DFT results

formula; symmetry; system; theory; remark; result; experiment
GaAlNP; P3m1; +2% biaxial strain in the (0001) plane; GGA-PBE; -; volume 16 Å3/atom; -
Ag6GeCrS8; Pm, no. 6; -; HSE; -; calculated band-gap energy 0.7 eV; -
La2ZnO4; I4/mmm, no. 139; strained +3.38% in shear between [110] and [001]; GGA-PBEsol; doubtful; harmonic mean of the directional hole effective masses 0.674 m_e; -
AlGa2In2As5; R3m, no. 160; -; GGA-PBEsol; -; "lattice parameter along the a axis 4.128 angstrom; lattice parameter c 50.64 angstrom; ρ_calc 5.136 g cm⁻³; mean nearest-neighbour distance 2.487 angstrom; min. As–1NN distance 2.443 angstrom; first-shell As bond distance (max.) 2.636 angstrom"; -
NbTa3C4; Pmmm, no. 47; -; GGA-PBE; -; "lattice parameter along the a axis 3.171 angstrom; unit-cell parameter b 4.463 angstrom; lattice parameter c 6.341 angstrom; ρ_calc 12.65 g cm⁻³; mean nearest-neighbour distance 2.232 angstrom; min. Ta–1NN distance 2.232 angstrom"; -
B2 GaRu; Pm-3m, no. 221; -; PET-MAD-S 1.6 (machine-learned potential); -; volume 13 Å3/atom; volume 13.64 Å³/atom (diffraction)
Mo2TaN3; P-6m2, no. 187; -; PET-OMat-S (machine-learned potential); -; elastic stiffness coefficient c44 134.5 GPa; -
C14 ScFe2; P63/mmc; -2% biaxial strain in the (10-10) plane; PET-OMat-S (machine-learned potential); -; "strain energy 7.141 meV per atom; mean in-plane stress (negative in compression) -4.277 GPa"; -
Cs2TiF6; P-3m1; -1.2% uniaxial strain along [1-100]; LDA; -; "strain energy 0.331 meV per atom; uniaxial stress σ (positive in tension) -0.513 GPa"; -
Al3GaN4; Pm, no. 6; (010) in-plane biaxial strain of +2%, no out-of-plane cell relaxation; GGA-PBEsol; without LO-TO splitting; highest Γ-point phonon frequency 693 cm^-1; -
Ti3Hf4N7; R-3m, no. 166; under uniaxial strain of +3% in the [0001] direction; GGA-PBEsol; -; volume 11 Å3/atom; -